First-principles data

Al4Se3S2 (C2/m); r2SCAN (remark: without LO-TO splitting); highest zone-center phonon 365 cm-1
AuIrO2 (P63/mmc); LDA (remark: without LO-TO splitting); highest zone-center phonon 672 cm-1
YBr2Cl (P1); PET-OMat-S+D3(BJ) (machine-learned potential) (remark: without LO-TO splitting); highest zone-center phonon 259 cm-1
Ta2O5 (Cmmm); r2SCAN (remark: without LO-TO splitting); highest zone-center phonon 859 cm-1
wurtzite GaAs, shear strain of +4.5% between the [0001] and [11-20] directions; PBEsol (remark: without LO-TO splitting); highest zone-center phonon 264 cm-1 [experiment: GaAs (P63mc): highest zone-centre phonon 267 cm⁻¹ (nanostructure, Raman scattering at room temperature)]
MgAl2GeN4 (I-4); PET-MAD-S 1.6 (machine-learned potential) (remark: without LO-TO splitting); highest zone-center phonon 728 cm-1
CdZnSSe (P-6m2); rev-vdW-DF2 (remark: without LO-TO splitting); highest zone-center phonon 246 cm-1
CsY2TlSe4 (P-6m2), +1% uniaxial deformation along [0001], cell otherwise fixed; r2SCAN (remark: without LO-TO splitting); highest zone-center phonon 228 cm-1
Pt8SnGe (C2/m); MACE-MPA-0 (machine-learned potential) (remark: without LO-TO splitting); highest zone-center phonon 226 cm-1
HfTe2 (P63mc); r2SCAN+D3(BJ) (remark: without LO-TO splitting); highest zone-center phonon 188 cm-1
2H β-GaSe, uniaxial strain ∥ [1-100]: -0.75%; PET-OMat-S+D3(BJ) (machine-learned potential) (remark: without LO-TO splitting); highest zone-center phonon 301 cm-1 [experiment: unstrained GaSe (hexagonal layered (beta), P63/mmc): highest zone-centre phonon 306.4 cm⁻¹ (single crystal, Raman scattering)]
CaBa3 (Fm-3m); PBEsol (remark: without LO-TO splitting); highest zone-center phonon 109 cm-1
HfAu3S4 (P-43m); HISS (remark: without LO-TO splitting); highest zone-center phonon 368 cm-1
CoW (Pm-3m); EAM (force field) (remark: not the ground state; without LO-TO splitting); highest zone-center phonon 240 cm-1
InBSb2 (P-4m2), uniaxial strain ∥ [100]: -2%; PBEsol (remark: without LO-TO splitting); highest zone-center phonon 497 cm-1
Cr3MnGa2 (P4mm); PBEsol (remark: without LO-TO splitting); highest zone-center phonon 379 cm-1
Ti2Rh4SiGe (Cmmm), -0.75% (001) biaxial strain; PET-OMat-S (machine-learned potential) (remark: without LO-TO splitting); highest zone-center phonon 350 cm-1
YHfIrZn (F-43m); MACE-MPA-0 (machine-learned potential) (remark: without LO-TO splitting); highest zone-center phonon 173 cm-1
NaAlS2 (P-4m2); PBEsol (remark: without LO-TO splitting); highest zone-center phonon 485 cm-1
CdHg2In3Sb3S3 (Cm); PBEsol (remark: without LO-TO splitting); highest zone-center phonon 282 cm-1
L10 MnAl; SevenNet-l3i5 (machine-learned potential) (remark: without LO-TO splitting); highest zone-center phonon 318 cm-1
Ba2Mg2SeS3 (Pmm2), uniaxial strain ∥ [001]: +2%; PBEsol (remark: without LO-TO splitting); highest zone-center phonon 348 cm-1
cubic Mn2FeGa, -1% (001) biaxial strain; PBEsol (remark: doubtful; without LO-TO splitting); highest zone-center phonon 286 cm-1
CdZn5S4Se2 (P3m1), fixed MgZn5S4Se2 cell; PBEsol (remark: without LO-TO splitting); highest zone-center phonon 339 cm-1